Simulation summary

r2SCAN gives Co2NiPt2 (space group R3m) (on the lattice of Co2NiAl2) an elastic constant C44 of 58.12 GPa and a largest atomic spin magnetic moment of 2.152 μB.

r²SCAN+rVV10 predicts that the magnesium tin oxide MgSnO3 (space group P4mm) has a theoretical lowest direct bandgap of 2.014 eV.

GW (G0W0@r²SCAN) predicts that H4Pb2CuO4I2 (space group P4mm) has a theoretical bandgap of 3.00 eV.

MS1 predicts that MnCu3Zn4 (space group P4/mmm) (-0.75% biaxial strain in the (100) plane) has a theoretical bandgap of 0.00 eV.

HLE17 gives Ag2CdSiS3Te (space group Cm) (+1.6% biaxial strain in the (001) plane) a theoretical bandgap of 1.31 eV.

r2SCAN gives SrCdCu4O6 (space group Pmm2) an electronic DOS in a window of about ±0.4 eV centered on the Fermi energy of 0.293 states/eV per atom.

GFN1-xTB (tight binding) predicts that MoSi4C5 (space group R3m) has an electronic DOS in a window of about ±0.2 eV centered on the Fermi energy of 0.159 states/eV per atom.

MACE-MPA-0 (machine-learned potential) gives Al4GaAs4Sb (space group Imm2) a lowest zone-center optical phonon frequency (negative if imaginary) of 57.01 cm^-1.

r2SCAN predicts that TiMo8 (space group I4/mmm) has a bulk modulus B_0 of 251 GPa.

HSE06 predicts that the indium sulfide InS (space group Pnnm) (+3.38% shear strain between [010] and [100]) has a theoretical lowest direct bandgap of 2.440 eV and a median energy of optical excitations of 5.054 eV. Experimentally, unstrained InS (orthorhombic, Pnnm) has a smallest direct gap of 2.58 eV (single crystal, 10 K, optical absorption).

HSE06+D3(BJ) gives C28H20N2O2S2 (space group P21/c) (at 1 GPa) a theoretical bandgap of 1.72 eV.

rev-vdW-DF2 gives GeSn4S7Se3 (space group P3m1) a V/N of 23.3 Å³ per atom.

LDA predicts that Sn2Cd2PSb3 (space group C2) (+2.4% biaxial strain in the (001) plane, other dimensions held) has a theoretical bandgap of 0.00 eV.

HSE06 gives the lithium copper chloride Li2CuCl3 (space group I4/mmm) a V/N of 16.9 Å³ per atom.

r2SCAN gives CdGeO3 perovskite (space group Pnma) a V/N of 10.3 Å³ per atom. Measurements on CdGeO3 (C2/c) find a volume of 12.98 Å³/atom (diffraction).

HSE06 predicts that Bi2Sc4PSe (space group P4/mmm) has a V/N of 23.3 Å³ per atom.